We ran PBEsol on O3-NaScO2 and found that its lattice constant a is 3.151 Å, its c lattice constant is 16.23 Å, its density ρ is 3.570 g/cm3, its mean nearest-neighbor separation is 2.201 Å, its shortest center-to-vertex distance in the Sc coordination polyhedron is 2.127 Å and its first-shell Sc bond distance (max.) is 2.127 Å. Measurements on it find a = 3.166, c = 16.27 Å (diffraction).
We ran PBEsol on Zr2VN3 in C2/m (+1% biaxial strain in the (001) plane) and found that its lattice constant a is 13.61 Å, its lattice parameter b is 3.183 Å, its c lattice constant is 3.176 Å, its density ρ is 6.837 g/cm3, its mean nearest-neighbor separation is 2.140 Å and its shortest center-to-vertex distance in the N coordination polyhedron is 2.112 Å.
We ran PBEsol on GaAl7 in No. 65 (remark: doubtful: the k-mesh, or the interpolation on it, may be too coarse) and found that its lattice constant a is 8.220 Å, its c lattice constant is 2.804 Å, its mean nearest-neighbor separation is 2.804 Å, its shortest center-to-vertex distance in the Al coordination polyhedron is 2.804 Å and its first-shell Al bond distance (max.) is 2.886 Å.
When GeSb2Se2Te2 in No. 160 (uniaxial [11-20] strain of +2%) is calculated with rev-vdW-DF2, the lattice constant a is 4.163 Å, the c lattice constant is 39.63 Å, the density ρ is 6.032 g/cm3, the mean nearest-neighbor separation is 2.872 Å, the shortest center-to-vertex distance in the Te coordination polyhedron is 2.811 Å and the first-shell Te bond distance (max.) is 3.192 Å.
When FeCoPtNi in Pmmm (+1.6% biaxial strain in the (001) plane) is calculated with PBE, the lattice constant a is 3.699 Å, the lattice parameter b is 3.714 Å, the c lattice constant is 3.683 Å, the density ρ is 12.10 g/cm3, the mean nearest-neighbor separation is 2.610 Å and the shortest center-to-vertex distance in the Pt coordination polyhedron is 2.610 Å.
When KLaTi2O6 in No. 38 is calculated with PBEsol, the lattice constant a is 7.799 Å, the lattice parameter b is 5.493 Å, the c lattice constant is 5.493 Å, the density ρ is 5.218 g/cm3, the mean nearest-neighbor separation is 2.082 Å and the shortest center-to-vertex distance in the La coordination polyhedron is 2.627 Å.
When ZrNb5CN5 in No. 156 (under an applied pressure of 8 GPa) is calculated with r2SCAN, the lattice constant a is 3.127 Å, the c lattice constant is 15.27 Å, the density ρ is 8.189 g/cm3, the mean nearest-neighbor separation is 2.191 Å and the mean distance d_avg of the 6 nearest atoms from the Zr site is 2.239 Å.
We ran LDA on HgZnSTe in R3m and found that its lattice constant a is 4.192 Å, its c lattice constant is 20.34 Å, its density ρ is 6.848 g/cm3 and its mean nearest-neighbor separation is 2.426 Å.